| compound | space group | case | functional | remark | result | lab value |
|---|---|---|---|---|---|---|
| CrB2 | R-3m | - | LAK | - | D(E) averaged from about 0.2 eV below to about 0.2 eV above EF 0.347 states/eV per atom | - |
| ordered Ir₂Te₁.₂₅S₁.₇₅ | P1, no. 1 | (001)-plane biaxial strain: +2.4% | M11-L | - | energy at which optical absorption first reaches 10 per micrometre 1.565 eV; reflectance (589 nm) 41.61 %; index of refraction at 589 nm 4.388; Im(ñ) at 589 nm 1.014; index of refraction at 193 nm 2.021; Im(ñ) at 193 nm 1.907 | - |
| Al₅Ni₄Ti | P4/mmm, no. 123 | - | PET-OMat-S (machine-learned potential) | - | cell volume per atom 13 Å³ per atom | - |
| K3SbO4 | Imm2 | - | SCAN | - | calculated VBM–CBM gap 2.9 eV | - |
| FeRuZrGe | F-43m, no. 216 | - | SevenNet-0 (machine-learned potential) | - | elastic stiffness c11 184.5 GPa; elastic stiffness c12 154.7 GPa; elastic stiffness c44 -61.96 GPa | - |
| GaMnPd₂ | Fm-3m, no. 225 | at 5 gigapascals | optB86b-vdW | - | magnetic moment per atom 1.0 μB per atom | - |
| theta-aluminum oxide | - | sheared by +3.38% between the [100] and [010] axes | mBJ | - | hole effective mass (harmonic mean over directions) 4.149 m_0 | - |
| Cs2LuScS4 | R-3m | - | SevenNet-0 (machine-learned potential) | - | cell volume per atom 27 Å³ per atom | - |
| Ru₆TiScB | P4₂/mmc, no. 131 | - | PBEsol | - | cell volume per atom 14 Å³ per atom | - |
| TiTaN | P4/nmm, no. 129 | - | r2SCAN | - | unit cell dimension a 3.065 angstrom; lattice constant c 8.077 angstrom; mass density 10.63 g/cm3; mean nearest-neighbor separation 2.218 angstrom | - |
| Cu₂CaO₃ | Cmmm, no. 65 | - | PBEsol+DMFT | - | largest paramagnetic-state d-shell local moment at long times 0.788 Bohr magnetons; largest instantaneous d-shell moment m_inst 0.918 Bohr magnetons | - |
| TaNb3P8 | P1 | +2.4% biaxial strain in the (001) plane | r2SCAN | - | elastic strain energy 16.93 meV/atom; mean in-plane stress (negative in compression) 6.953 GPa | - |
| TiFe4In | F-43m | +0.8% biaxial strain in the (111) plane | WC | doubtful | D(E) averaged from about 0.2 eV below to about 0.2 eV above EF 0.651 states/eV per atom; spin polarisation of the electronic states near the Fermi level 12.22 %; maximum local spin moment 1.796 Bohr magnetons | - |
| Ta₂BiInO₈ | I-4, no. 82 | at the lattice parameters of InBiV₂O₈ | mBJ | - | calculated VBM–CBM gap 3.3 eV | - |
| SnCdCu₂Te₄ | Aem2, no. 39 | - | LDA | - | cell volume per atom 29 Å³ per atom | - |
| YbNaO₂ | R-3m, no. 166 | - | DSH | 4f levels left out | calculated VBM–CBM gap 7.4 eV | band gap 4.5 eV (optical absorption) |
| Ni₃AgSb₂Bi | Cm, no. 8 | under uniaxial strain of +1.5% in the [001] direction, other dimensions fixed | LDA | - | D(E) averaged from about 0.2 eV below to about 0.2 eV above EF 0.463 states/eV per atom | - |
| PdCaP | P6₃/mmc, no. 194 | - | r2SCAN | - | calculated VBM–CBM gap 0.0 eV | - |
| Ni3S4 | R-3m | - | rev-vdW-DF2 | - | D(E) averaged from about 0.2 eV below to about 0.2 eV above EF 0.418 states/eV per atom | - |
| Cr2Ir | Fd-3m | -0.5% biaxial strain in the (001) plane | HSE06 | - | calculated VBM–CBM gap 0.0 eV | - |
| K2InSbI6 | R3 | - | HSE06 | - | conduction-band effective mass 0.30 m_0 | - |
| actinium(III) oxide | P-3m1, no. 164 | (0001)-plane biaxial strain: -1% | r2SCAN | - | elastic strain energy 2.617 meV/atom; mean in-plane stress (negative in compression) -2.202 GPa | - |
| silver gallium telluride | I-42d, no. 122 | at 1 gigapascals | CAM-B3LYP | - | calculated VBM–CBM gap 3.5 eV | AgGaTe2 (chalcopyrite, I-42d) at ambient pressure: band gap 1.31 eV (300 K, direct) |
| YCu2GeP | I4mm | - | HSEsol | - | calculated VBM–CBM gap 0.0 eV | - |